When Fe5CuSe6 in P-3m1 is calculated with RPBE, the magnetic moment per atom is 0.42 μ_B/atom.
We ran r²SCAN on CoFeF4 in Cmmm and found that its magnetic moment per atom is 0.18 μ_B/atom.
When gupeiite (triiron silicide) is calculated with vdW-DF2, the magnetic moment per atom is 1.25 μ_B/atom. Measurements on it find a saturation moment per atom of 1.27 μB (D0_3, 6.5 K, bulk, prepared at 800 C).
When TiCdH3F3 in Pmmm is calculated with GGA-PBE, the magnetic moment per atom is 0.05 μ_B/atom.
When NdOI in P4/nmm (at 2 gigapascals) is calculated with r²SCAN, the magnetic moment per atom is 1.00 μ_B/atom.
We ran GGA-PBE on TiCo2Al in P4/mmm (-4.5% uniaxial strain along [001]) and found that its magnetic moment per atom is 0.21 μ_B/atom. Experiment gives unstrained TiCo2Al (Heusler) a saturation moment per atom of 0.185 μB.
We ran GGA-PBEsol on AlGaNi6 in P4/mmm and found that its magnetic moment per atom is 0.18 μ_B/atom.
We ran r²SCAN on BiCoMg2O6 in Cmcm and found that its magnetic moment per atom is 0.00 μ_B/atom.
When Pb2CoCa7O12 in C2 is calculated with r²SCAN, the magnetic moment per atom is 0.14 μ_B/atom.
When a free-standing 2D crystal of Cr2IBr5 (biaxial in-plane strain ε = -1%) is calculated with r2SCAN+rVV10, the magnetic moment per atom is 0.75 μ_B/atom.
When MnPt in P4/mmm (+1% [001] uniaxial strain) is calculated with GGA-PBEsol, the magnetic moment per atom is 0.00 μ_B/atom.
We ran GGA-PBEsol on AlBiFe2O6 in R3 (-0.75% uniaxial strain along [0001]) and found that its magnetic moment per atom is 0.00 μ_B/atom.
When Pd3Co7 in P3m1 (+1% [1-100] uniaxial strain) is calculated with GGA-PBE, the magnetic moment per atom is 1.31 μ_B/atom.
When L12 Fe3Pt in Pm-3m is calculated with GGA-PBE, the magnetic moment per atom is 2.13 μ_B/atom. Measurements on it find a saturation moment per atom of 2.2 μB (Cu3Au (L1_2) type, ordered, extrapolated to 0 K, magnetization).
When SnHfIn2Cu2O8 in Imm2 is calculated with WC, the magnetic moment per atom is 0.02 μ_B/atom.
We ran PBE+U on Pb2BiVO6 in P4/mmm (remark: not the ground state) and found that its magnetic moment per atom is 0.10 μ_B/atom.
We ran PBE+U on CdPt2Gd2 in P4/mbm and found that its magnetic moment per atom is 2.96 μ_B/atom.
When Sn2ZnCuO6 in R3 (at 16 gigapascals) is calculated with GGA-PBEsol, the magnetic moment per atom is 0.10 μ_B/atom.
We ran WC on CoNiO4 in R-3m and found that its magnetic moment per atom is 0.16 μ_B/atom.
We ran GGA-PBEsol on Ni2PtFe2 in Cm ((001) in-plane biaxial strain of +3%) and found that its magnetic moment per atom is 1.40 μ_B/atom.
When CoIrNiAl in Pmmm is calculated with GGA-PBEsol, the magnetic moment per atom is 0.35 μ_B/atom.
When ZnAgLuPr in P4mm (cell parameters taken from PrScAgZn) is calculated with WC (remark: doubtful), the magnetic moment per atom is 0.63 μ_B/atom.
When CoRh in P21/m (on the lattice of CoFe) is calculated with revPBE, the magnetic moment per atom is 0.89 μ_B/atom.
We ran GGA-PBE on NiFeSbI in P3m1 (cell parameters taken from FeNiSbBr) and found that its magnetic moment per atom is 0.31 μ_B/atom.
We ran GGA-PBEsol on BaTi3O6 in P4/mmm and found that its magnetic moment per atom is 0.17 μ_B/atom.
We ran GGA-PBE on Pb2RuHfO6 in I4/m and found that its magnetic moment per atom is 0.20 μ_B/atom.
When CsNiCl3 in P63/mmc (+1.2% uniaxial strain along [0001]) is calculated with r2SCANh, the magnetic moment per atom is 0.40 μ_B/atom.
We ran PW91 on FeRh in Pm-3m (cell parameters taken from CoFe) and found that its magnetic moment per atom is 1.62 μ_B/atom. In experiments on unstrained FeRh (CsCl-type, Pm-3m), the saturation moment per atom is 1.85 μB (polycrystal, 52.0 at.% Rh; high-temperature ferromagnetic phase, extrapolated to 0 K, magnetization).
When hexagonal GdH3O3 is calculated with r²SCAN, the magnetic moment per atom is 1.00 μ_B/atom. When GdH3O3 (P63/m) is measured, the saturation moment per atom is 0.9986 μB (powder, in a saturating field, 2 K, SQUID magnetisation).
When manganese telluride in P6_3/mmc ((11-20) in-plane biaxial strain of +1.5%, no out-of-plane cell relaxation) is calculated with GGA-PBEsol, the magnetic moment per atom is 0.00 μ_B/atom.
When CrAgSeTe in R3m (at 4 gigapascals) is calculated with RPBE, the magnetic moment per atom is 0.75 μ_B/atom.
When Co2Mn2N in Cmmm (under +1.5% shear between [010] and [100]) is calculated with GGA-PBEsol, the magnetic moment per atom is 1.32 μ_B/atom.